Compound	Space group	System	Theory	Remark	Result	experiment
MgZnO2	Pmc21	-	r²SCAN	-	theoretical energy band gap 2.66 eV	MgZnO2 (alloy, P63mc): band gap 4.5 eV (film)
Ru2Rh2Co	Immm	-	PBEsol	-	minimum optical phonon frequency ω_min at the Γ point (imaginary modes negative) 131.6 cm⁻¹	-
NaAgF6	R-3	under uniaxial strain of -1% in the [1-100] direction	r²SCAN	-	minimum optical phonon frequency ω_min at the Γ point (imaginary modes negative) 92.92 cm⁻¹; average high-frequency dielectric constant 2.727; orientationally averaged refractive index in the long-wavelength limit 1.651	-
CaB2SiO6	R-3	-	r²SCAN50	-	theoretical minimum direct energy gap 11.67 eV	-
NbNiSi	I4/mmm	-	MACE-MPA-0 (machine-learned potential)	-	incompressibility 208 GPa	-
Hf2Rh6C	Fm-3m	-	PBEsol	-	incompressibility 257 GPa	-
wolframite-type ScNbO4	-	biaxially strained by +1% in the (001) plane	r²SCAN	-	longest Sc–neighbour distance in the first coordination sphere 2.219 angstrom; out-of-plane strain ε_⊥ for the (001) orientation -0.845 %	-
AcAg2BSe4	I222	-	HSE06	-	theoretical energy band gap 1.07 eV	-
ilmenite-type MgGeO3	R-3	biaxially strained by +3% in the (10-10) plane	OFR2	-	total energy per atom referenced to zero strain 17.21 meV atom⁻¹; mean in-plane stress σ_∥ (positive = tensile) 9.406 GPa	-
Pb2MgSnTe4	R3m	-	vdW-DF-C09	-	theoretical energy band gap 0.33 eV	-
GaS	R-3m	+2.25% shear deformation between [11-20] and [0001]	PBEsol+D3(BJ)	without LO-TO splitting	ω_max(Γ) 378 cm⁻¹	GaS (3R rhombohedral R-3m): highest zone-centre phonon 362 cm⁻¹ (film, Raman)
Zn4SnSiO8	F-43m	-	HSE06	doubtful: it includes the strain energy of another functional's geometry	ΔE_f -1.76 eV atom⁻¹	-
BeCuAgGeSe4	I-4	-	MACE-MPA-0 (machine-learned potential)	-	volume per atom 22.2 Å3/atom	-
MnBeGeSiAs4	I-4	-	PBEsol+SOC	-	maximum atom-resolved spin moment 3.991 Bohr magnetons; maximum absolute site-resolved orbital moment m_orb 0.011 Bohr magnetons	-
SrGaN	P4/nmm	-	mBEEF	-	theoretical energy band gap 0.00 eV	-
ScTaO4	I41md	in the unit cell of IrTaO4	PBEsol	without LO-TO splitting	ω_max(Γ) 872 cm⁻¹	-
scheelite-type BiAsO4	-	-	r²SCAN	-	lattice parameter a 5.096 angstrom; unit-cell edge length c 11.70 angstrom; density 7.605 g/cm3; mean nearest-neighbour distance 1.821 angstrom	a = 5.08, c = 11.7 Å (tetragonal), density 7.64 g/cm³ (tetrarooseveltite, scheelite type, from X-ray cell)
AcZn2PAs2N2	Fmm2	-	EV93	doubtful: the gap is so narrow that the bands may be crossed or inverted	theoretical energy band gap 0.04 eV	-
Ta2WTi	Fm-3m	in the unit cell of Ta2WRu	OFR2	-	average DOS within approximately ±0.2 eV of the Fermi level 1.371 states/eV per atom	-
BaCoNiP2	I-4m2	-	PBEsol	-	ΔE_f -0.87 eV atom⁻¹	-
CaCu2Al	R-3m	-	PBEsol	-	elastic Debye temperature θ_D 353.7 K	-
PdGa2	I4/mcm	-	rSCAN	-	average DOS within approximately ±0.4 eV of the Fermi level 0.362 states/eV per atom	-
AlB2-type CrB2	P6/mmm	-	TM	-	volume per atom 7.6 Å3/atom	volume 7.82 Å³/atom (diffraction)
GaAl2As3	C2221	-	PBEsol	-	ΔE_f -0.39 eV atom⁻¹	-